First-principles data

* NaCoFeF6 (space group P42nm): PBE+U volume 13 Å³/atom
* ordered AlP<sub>0.6</sub>As<sub>0.4</sub> (space group Imm2): GFN1-xTB (tight binding) volume 21 Å³/atom
* Au<sub>2</sub>P<sub>3</sub> (space group C2/m): PET-OMat-S (machine-learned potential) volume 19 Å³/atom; vs experiment: volume = 18.77 Å³/atom (diffraction)
* B2 MnPd: r2SCAN volume 15 Å³/atom; vs experiment: volume = 15.63 Å³/atom (diffraction)
* WGe<sub>2</sub>SiO<sub>8</sub> (space group Imm2), at a pressure of 4 GPa: r2SCAN volume 9 Å³/atom
* TiZr<sub>2</sub>Al (space group Fm-3m): PET-OMat-S (machine-learned potential) (remark: not the ground state) volume 20 Å³/atom
* Ba<sub>3</sub>ZrTi<sub>2</sub>O<sub>9</sub> (space group P4/mmm), -2.4% equibiaxial strain in (001): rigid-ion Morse (force field) volume 13 Å³/atom
* YSeH (space group P-6m2), uniaxial strain ∥ [11-20]: -1.2%: r2SCAN+rVV10 volume 16 Å³/atom